Simulation summary

Calculations on an isolated sheet of In₄TeSeS₂ (Pm, monoclinic) (layer count 1) with r2SCAN+D4 (remark: doubtful) yield an electron affinity of 4.07 eV.

With PBE+D3(BJ), we obtain for an isolated sheet of Sb₂STe₂ (R3m, rhombohedral) (layer count 1) (remark: doubtful) an electron affinity of 4.84 eV.

With PBEsol, we obtain for a (010) slab of lead tin sulfide (Pb₃Sn₂S₅) (C2/m, monoclinic) (film 8.4 angstroms in thickness) an electron affinity of 3.48 eV.

Calculations on the (001) surface of GeSiO4 (P2/c) (4.7 Å film) with PBE yield an electron affinity of 4.26 eV.

With HSE06, we obtain for a neutral Mo-on-W antisite (Mo_W) in a sheet of tungsten molybdenum telluride (WMoTe₄) (with +0.8% equibiaxial in-plane strain applied to a 36-atom cell) an electron affinity of 3.70 eV.

Calculations on a (11-20) slab of indium gallium aluminum arsenide (InGaAlAs₃) (P3m1, trigonal) (film 6.2 angstroms in thickness) with r2SCAN yield an electron affinity of 4.69 eV.

With LDA, we obtain for a slab model of the (0001) surface of MgO (magnesia) (ca. 11 Å thick) an electron affinity of 2.30 eV.

Calculations on the rutile-type silicon dioxide(100) surface (film 6.3 angstroms in thickness) with HSE06@PBE yield an electron affinity of 3.38 eV. Measurements on SiO2 (amorphous) find an electron affinity of 0.9 eV (300 K, approximate).

With PBEsol, we obtain for the (010) surface of SnSiO4 (Cmmm) (13.0 Å film) an electron affinity of 5.95 eV.

Calculations on a neutral S vacancy (next to 2 Mo and 1 W) in a sheet of WMoS4 (36-atom cell) with PBE0 yield an electron affinity of 4.21 eV.

Calculations on the (11-20) surface of GaSe (P63/mmc) (7.7 Å film) with PBE+SOC yield an electron affinity of 4.29 eV. In experiments on GaSe (phase not stated), the electron affinity is 3.35 eV.

With HSEsol, we obtain for an isolated sheet of Sn₄Pb₃GeSe₈ (remark: doubtful) an electron affinity of 3.11 eV.

With HSE06@PBE, we obtain for the In₂Al₃P₄As(100) surface (Imm2, orthorhombic) (film 6.0 angstroms in thickness) an electron affinity of 4.73 eV.

Calculations on a sheet of YBi2SbS6 (Cm) (1 layer) with PBE+D3(BJ) (remark: doubtful) yield an electron affinity of 4.80 eV.

Calculations on an isolated sheet of silver indium iodide (AgInI₄) (P2/m, monoclinic) (2 ML) with PBE yield an electron affinity of 4.96 eV.

With HSE06@PBE, we obtain for a slab model of the (001) surface of PbSe (lead(II) selenide) (~9 Å thick, outermost Pb replaced by Sn) an electron affinity of 3.81 eV.

With LDA, we obtain for an isolated sheet of indium gallium selenide (InGaSe₂) (R3m, rhombohedral) (2 ML) (remark: doubtful) an electron affinity of 4.85 eV.

Calculations on the (11-20) surface of AuAgI2 (R3m) (4.6 Å film) with PBE0@PBE yield an electron affinity of 2.68 eV.

Calculations on the Hg₂SeTe(11-20) surface (P3m1, trigonal) (film 8.9 angstroms in thickness) with PBE+D3(BJ) yield an electron affinity of 4.27 eV.

With HSE06@PBE, we obtain for a (10-10) slab of indium gallium aluminum oxide (InGaAl₂O₆) (P-3m1, trigonal) (film 11.0 angstroms in thickness) an electron affinity of 3.91 eV.

With r2SCAN+D3(BJ)-ATM, we obtain for an isolated sheet of BiSb₅Te₉ (Cm, monoclinic) (2 ML) an electron affinity of 4.26 eV.

With PBEsol+D3(BJ), we obtain for the Al₂PAs(11-20) surface (R3m, rhombohedral) (film 13.8 angstroms in thickness) an electron affinity of 4.61 eV.

Calculations on a sheet of Bi2Sb2SeTe5 with PBEsol yield an electron affinity of 4.50 eV.

With PBE+D4, we obtain for the (10-10) surface of wurtzite ZnO (P63mc) (11.2 Å film) an electron affinity of 4.88 eV. As measured, it has an electron affinity of 4.6 eV ((10-10) face).

With r2SCAN, we obtain for a (11-20) slab of InN (indium(III) nitride) (film 9.0 angstroms in thickness) an electron affinity of 4.87 eV. In the lab, InN (P63mc) shows an electron affinity of 5.8 eV (approximate value).

Calculations on the GeSi₃(100) surface (Pmn2₁, orthorhombic) (H-terminated 3.9 Å slab) with SCAN yield an electron affinity of 2.57 eV.

Calculations on the In₃Al₃P₃Sb₂As(10-10) surface (P31m, trigonal) (film 18.9 angstroms in thickness) with B3LYP yield an electron affinity of 3.50 eV.

With r2SCAN+D3(BJ), we obtain for a (11-20) slab of CdS (cadmium(II) sulfide) (P6₃/mmc, hexagonal) (film 3.8 angstroms in thickness) an electron affinity of 4.22 eV. In experiments on CdS (P63mc), the electron affinity is 4.5 eV (n-type).

Calculations on a (11-20) slab of gallium aluminum oxide (GaAlO₃) (R-3, rhombohedral) (film 9.8 angstroms in thickness) with PBEsol yield an electron affinity of 4.75 eV.

Calculations on an isolated sheet of SiS₂ (silicon(IV) sulfide) (P4₂/nmc, tetragonal) (layer count 1) with HSE06@PBE yield an electron affinity of 3.46 eV.

Calculations on a (110) slab of AlN (aluminium nitride) (F-43m, cubic) (film 9.3 angstroms in thickness) with SCAN yield an electron affinity of 2.93 eV. As measured, AlN (wurtzite, P63mc) has an electron affinity of 1.9 eV (298 K).

Calculations on an isolated sheet of W₂S₃Se (Pm, monoclinic) (3 ML) with PBE+D3(BJ) (remark: doubtful) yield an electron affinity of 4.15 eV.